First-principles data

Within PBE, tetragonal ScMg2Si2 (scandium magnesium silicide) (space group P4/mbm) is found to have a cell volume per atom of 19.7 Å³/atom.

Within r2SCAN+U+rVV10, tetragonal BF5Mn (space group I-4) is found to have a cell volume per atom of 11.7 Å³/atom.

Within r2SCAN, KGaO2 (space group Cmce) is found to have a cell volume per atom of 16.2 Å³/atom. Measurements on KGaO2 (Pbca) find a volume of 15.07 Å³/atom (diffraction).

Within HSE06, trigonal AlSeSiY (space group P3m1) is found to have a cell volume per atom of 23.8 Å³/atom.

Within r2SCAN, orthorhombic SrP2O6 (strontium metaphosphate) (space group C222_1) is found to have a cell volume per atom of 14.1 Å³/atom. As measured, SrP2O6 (P21/c) has a volume of 13.76 Å³/atom (diffraction).

Within PBE, rhombohedral Cs6RbS3 (cesium rubidium sulfide) (space group R-3) is found to have a cell volume per atom of 49.8 Å³/atom.

Within r2SCAN, tetragonal YGa6 intermetallic (space group P4/nbm) is found to have a cell volume per atom of 18.9 Å³/atom. Measurements on YGa6 (P4/nbm) find a volume of 19.07 Å³/atom (diffraction).

Within r2SCAN+U, orthorhombic F5Mn4N (space group Cmmm) is found to have a cell volume per atom of 12.8 Å³/atom.